compound  space group  system  measured  method  remark  result
CuAu-type InGaAs2  -  -  -  DFT-PBE  -  V/N 26.6 Å3/atom
B1 SiC  -  -  SiC (3-layer polytype, F-43m): highest zone-centre phonon 795 cm⁻¹ (Raman)  DFT-PBEsol  without LO-TO splitting  highest Γ-point phonon frequency 422 cm⁻¹
VNb3N4  R-3m  at 16 GPa  -  DFT-PBE  -  calculated bandgap 0.00 eV
InSb  F-43m  on the lattice of GaSb  unstrained InSb (F-43m): shear modulus 23 GPa (isotropic average), C11 67 GPa (single crystal, 298 K), C44 31 GPa; unstrained InSb (ZnS type, F-43m): C12 36.7 GPa (single crystal, adiabatic); unstrained InSb (zincblende, F-43m): Young's modulus 61.9 GPa (isotropic polycrystal average)  DFT (LDA)  -  VRH shear modulus G 17.71 GPa; Hill Young's modulus E_H 50.37 GPa; elastic stiffness constant C11 121.6 GPa; elastic stiffness constant C12 100.6 GPa; elastic stiffness constant C44 25.11 GPa